| formula | space group | system | functional | result | experimental value |
|---|---|---|---|---|---|
| rhombohedral CuTlO2 | R-3m | under 6 GPa pressure | PBEsol | density of states N(E) averaged over approximately EF ± 0.2 eV 0.880 states/eV per atom; average band velocity magnitude at EF 2.477 10⁵ m/s; largest on-site spin moment 0.001 μ_B | - |
| Ru6GeAs | R-3m | - | PBEsol | theoretical density 11.33 g cm⁻³; mean NN distance 2.489 Å; a-axis length 4.254 Å; cell length c 21.16 Å; average As-site bond length (8 nearest neighbors) 2.516 Å | - |
| hexagonal In2PCl | P-6m2 | under 1 GPa pressure | rev-vdW-DF2 | calculated smallest direct gap 0.382 eV | - |
| spinel Si3N4 | - | -1.5% (001) biaxial strain | MACE-MPA-0 (machine-learned potential) | volume 8.3 Å³/atom | unstrained Si3N4 (P63/m): volume = 10.40 Å³/atom (295 K, diffraction) |